Ni₅V₂O₈(OH)₄ (space group C2/m, No. 12) | HSE06 | calculated lowest direct bandgap 3.92 eV
LaRhTe (space group F4̄3m, No. 216) | HSE06 | calculated lowest direct bandgap 1.51 eV | calculated electronic band gap E_g with SOC included 1.17 eV | calculated SOC-corrected minimum direct gap 1.38 eV
Hf₂Se₃S (space group Pmn2₁, No. 31) | r2SCAN+rVV10 | calculated lowest direct bandgap 0.96 eV | calculated electronic band gap E_g with SOC included 0.77 eV [measured: Hf2Se3S (alloy, P-3m1): band gap 1.35 eV (300 K, optical absorption edge)]
WMoS₄ (space group P3̄m1, No. 164) | HSE06 | calculated lowest direct bandgap 1.88 eV | calculated electronic band gap E_g with SOC included 1.31 eV | calculated SOC-corrected minimum direct gap 1.66 eV [measured: WMoS4 (alloy, P63/mmc): smallest direct gap 1.92 eV (80 K, reflectance), band gap 1.4 eV (photoluminescence at ambient conditions)]
K₄FeP₂S₈ (space group P1̄, No. 2) | HSE06 | calculated lowest direct bandgap 3.47 eV
Na₃HPo (space group Pm3̄m, No. 221) | HSE06 | calculated lowest direct bandgap 2.96 eV | calculated electronic band gap E_g with SOC included 2.26 eV | calculated SOC-corrected minimum direct gap 2.26 eV
SbO₂H₅F₆ (space group P1̄, No. 2) | r2SCAN+rVV10 | calculated lowest direct bandgap 5.43 eV | calculated electronic band gap E_g with SOC included 5.36 eV
K3ZnNi2F9 (space group P4/mmm) | HSE06 | calculated lowest direct bandgap 6.30 eV
C₂H₁₂F₆N₂Si (space group C2/c, No. 15) | HSE06 | calculated lowest direct bandgap 9.22 eV | calculated electronic band gap E_g with SOC included 9.14 eV
C₁₁H₁₂AgBrN₂ (space group P1̄, No. 2) | HSE06 | calculated lowest direct bandgap 4.05 eV | calculated electronic band gap E_g with SOC included 3.85 eV
RbAcTiSe4 (space group P21/m) | r2SCAN+rVV10 | calculated lowest direct bandgap 2.12 eV | calculated electronic band gap E_g with SOC included 2.07 eV
Fr₃Os₂O₈ (space group R3̄m, No. 166) | HSE06 | calculated lowest direct bandgap 0.17 eV